At the DFT (r2SCAN) level, Co1 Ni1 Pd1 [Imm2, #44] (+1.6% isotropic strain within the (001) plane) shows a calculated band gap Eg of 0.00 eV.

According to PBEsol+DMFT, Cr1 Ir6 Sc1 [P4/mmm, #123] has a calculated band gap Eg of 0.00 eV.

At the PET-OMat-S (machine-learned potential) level, Hf1 K2 Se4 Sn1 [P1̄, #2] shows a shear modulus (VRH average) of 19.02 GPa, a VRH Young's modulus of 48.38 GPa, a maximum zone-centre phonon frequency ω_max of the modelled cell of 213.7 1/cm, an energy per atom referenced to the P2/m-ordered phase with 46% unlike pairs of 130.6 meV atom⁻¹, an isotropic Poisson ratio (VRH) of 0.272 and a speed of sound (longitudinal, polycrystalline) of 3.468 km/s.

According to r2SCAN+rVV10, P1 Sn1 [R3̄m, #166] has a cell volume per atom of 26.9 Å3/atom.

According to DFT (PBEsol), K1 La1 O6 Sn2 [I4̄2m, #121] has a ΔHf of -2.21 eV/atom.

At the rev-vdW-DF2 level, YSc2Ge4 [Immm] (remark: doubtful: it includes the strain energy of another functional's geometry) shows a ΔHf of -0.73 eV/atom.

According to DFT (PBEsol), Hf2ZrSiO8 [P-42m] has a ΔHf of -3.43 eV/atom.

According to MACE-MPA-0 (machine-learned potential), Ag7AuIn2Sb [Cm] has a shear modulus (VRH average) of 16.12 GPa, a VRH Young's modulus of 45.01 GPa, an isotropic Poisson ratio (VRH) of 0.396, a speed of sound (longitudinal, polycrystalline) of 3.048 km/s, a polycrystalline shear wave velocity of 1.265 km/s and an elastic Debye temperature θD of 158.2 K.

At the hybrid DFT (HSE06) level, Ag2 Pd1 Zn2 [R3̄m, #166] shows a density of states within about 0.2 eV of the Fermi energy of 0.180 states/eV per atom.

According to TM, NiAs-type PtSn [P63/mmc] has a ΔHf of -0.60 eV/atom. In experiments on it, the formation enthalpy is -117 kJ/mol, or -0.607 eV per atom (give or take 0.022, at 298 K, by direct calorimetry).

According to r2SCAN+D3(BJ), Cl1 H3 Li1 N1 [P2₁, #4] has a cell volume per atom of 11.2 Å3/atom.

At the PET-OMat-S (machine-learned potential) level, Ag1 Al5 Co1 [R3m, #160] (remark: without LO-TO splitting) shows a highest phonon wavenumber at q = 0 (without LO–TO splitting) of 352 1/cm.

According to hybrid DFT (HSE06), Ag1 Al3 Bi2 Se2 [P4̄m2, #115] (pressure: 2 GPa) has a calculated Eg^dir of 0.505 eV.

According to DFT (PBEsol), Ca1 In2 Li2 Y1 [P3̄m1, #164] (remark: without LO-TO splitting) has a highest phonon wavenumber at q = 0 (without LO–TO splitting) of 353 1/cm.

At the HSE06+D3 level, C₁₈H₁₂P₄ [P1̄, #2] (pressure: 3 GPa) shows a calculated Eg^dir of 0.766 eV.

At the rVV10 level, Ge1 Sb1 [R3m, #160] shows a bulk modulus B0 of 32 GPa.

According to DFT (LDA), Al5 As4 In1 P2 [P3m1, #156] has a hole eff. mass (directional harmonic avg.) of 0.264 m_0.

At the hybrid DFT (HSE06) level, YPb3 [Pm-3m] shows a calculated band gap Eg of 0.00 eV. Measurements on YPb3 (Pm-3m) find a band gap of 0 eV (L1_2, a metal, no gap).

At the AM05+U level, C2 Fe2 Sm1 [I4/mmm, #139] shows a density of states within about 0.2 eV of the Fermi energy of 0.715 states/eV per atom, a spin polarization P close to the Fermi level of 19.86 % and a largest local magnetic moment (spin contribution) of 5.151 μB.

According to EAM (force field), Ta4 Ti1 W5 [P4/mmm, #123] has an elastic stiffness c44 of 120.4 GPa, an isotropic Poisson ratio (VRH) of 0.309, a speed of sound (longitudinal, polycrystalline) of 4.692 km/s, a polycrystalline shear wave velocity of 2.465 km/s and an elastic Debye temperature θD of 320.7 K.

At the HSE06+D3 level, Br1 Fe1 N3 O3 [P6₃mc, #186] (pressure: 2 GPa) (remark: doubtful) shows a hole eff. mass (directional harmonic avg.) of 3.231 m_0.

At the optB88-vdW level, TaSnSSe3 [P3m1] shows a density of states within about 0.2 eV of the Fermi energy of 0.393 states/eV per atom.

At the DFT (LDA) level, Ir1 Pt1 [I4₁/amd, #141] shows a density of states within about 0.2 eV of the Fermi energy of 1.142 states/eV per atom and a ⟨vF⟩ of 4.531 10⁵ m/s.

According to MACE-MPA-0 (machine-learned potential), Bi1 O6 Pt1 Tl1 [P312, #149] has an elastic stiffness c44 of 32.87 GPa, an isotropic Poisson ratio (VRH) of 0.308, a speed of sound (longitudinal, polycrystalline) of 3.812 km/s, a polycrystalline shear wave velocity of 2.008 km/s and an elastic Debye temperature θD of 277.2 K.